When a Ga dopant on a Si site (Ga_Si) in FeCoSi in No. 62 (25% Ga) is calculated with GGA-PBEsol, the a-axis lattice constant is 4.831 angstrom, the cell parameter along the b axis is 3.775 angstrom, the cell parameter along the c axis is 7.104 angstrom, the average distance from the dopant site to its 10 nearest neighbors is 2.452 angstrom and the volume change per atom is 3.041 %. We ran GGA-PBEsol on FeCo3Ge in No. 63 and found that its a-axis lattice constant is 3.956 angstrom, its cell parameter along the b axis is 14.12 angstrom, its cell parameter along the c axis is 3.963 angstrom, its mass density is 9.165 g/cm³, its mean nearest-neighbor separation is 2.389 angstrom and its smallest interatomic separation is 2.369 angstrom. We ran r²SCAN on LaCuS2 in No. 14 and found that its a-axis lattice constant is 6.618 angstrom, its cell parameter along the b axis is 7.310 angstrom, its cell parameter along the c axis is 6.929 angstrom and its conventional-cell β is 98.06 °. In the lab, it shows a = 6.619, b = 7.31, c = 6.926 Å (diffraction, on the paper's own axes). When a Sn dopant on an Al site (Sn_Al) (site 4 of 4) in Sc3InAl4N8 in No. 8 (1 in 8) is calculated with r²SCAN, the a-axis lattice constant is 20.14 angstrom, the cell parameter along the b axis is 3.066 angstrom, the cell parameter along the c axis is 5.342 angstrom, the average distance from the dopant site to its 6 nearest neighbors is 2.193 angstrom and the volume change per atom is 2.150 %. When GeSiC in No. 8 is calculated with r²SCAN, the a-axis lattice constant is 11.36 angstrom, the cell parameter along the b axis is 3.365 angstrom, the cell parameter along the c axis is 4.927 angstrom, the mass density is 4.394 g/cm³, the mean nearest-neighbor separation is 1.853 angstrom and the conventional-cell β is 115.2 °. When Sc substituting for Ru in SrRuO3 in I4/mcm (1 in 8) is calculated with r²SCAN, the a-axis lattice constant is 5.539 angstrom, the cell parameter along the c axis is 7.989 angstrom, the average distance from the dopant site to its 6 nearest neighbors is 2.046 angstrom and the volume change per atom is 1.016 %. We ran GGA-PBEsol on an Al dopant on a Co site (Al_Co) (next to 6 Co, 5 Ni and 1 Pd) in Co3PdNi4 in No. 6 (1 in 12) and found that its a-axis lattice constant is 4.324 angstrom, its cell parameter along the b axis is 2.520 angstrom, its cell parameter along the c axis is 8.140 angstrom, its average distance from the dopant site to its 12 nearest neighbors is 2.538 angstrom and its volume change per atom is 0.599 %. We ran r²SCAN on a Cu dopant on a Mn site (Cu_Mn) in MnAl in No. 221 (1 in 16) and found that its a-axis lattice constant is 3.024 angstrom, its average distance from the dopant site to its 8 nearest neighbors is 2.595 angstrom and its volume change per atom is -0.670 %. We ran r²SCAN on a Pb dopant on an Al site (Pb_Al) (site 2 of 2) in Al2Te3 in No. 9 (1 in 24) and found that its a-axis lattice constant is 7.344 angstrom, its cell parameter along the b axis is 12.94 angstrom, its cell parameter along the c axis is 7.302 angstrom, its average distance from the dopant site to its 4 nearest neighbors is 3.006 angstrom and its volume change per atom is 1.303 %. When In3SbTe2 in P-3m1 is calculated with r²SCAN, the a-axis lattice constant is 4.373 angstrom, the cell parameter along the c axis is 10.65 angstrom, the mass density is 6.795 g/cm³, the mean nearest-neighbor separation is 3.058 angstrom and the smallest interatomic separation is 3.014 angstrom. When a Co dopant on a Zr site (Co_Zr) in rock salt ZrC in No. 225 (1 in 16) is calculated with r²SCAN, the a-axis lattice constant is 4.683 angstrom, the average distance from the dopant site to its 6 nearest neighbors is 2.313 angstrom and the volume change per atom is -1.798 %. We ran r²SCAN on a Hf dopant on a Ta site (Hf_Ta) (site 3 of 4) in Ta4V2C3 in No. 156 (1 in 16) and found that its a-axis lattice constant is 3.055 angstrom, its cell parameter along the c axis is 14.41 angstrom, its average distance from the dopant site to its 3 nearest neighbors is 2.232 angstrom and its volume change per atom is 0.658 %.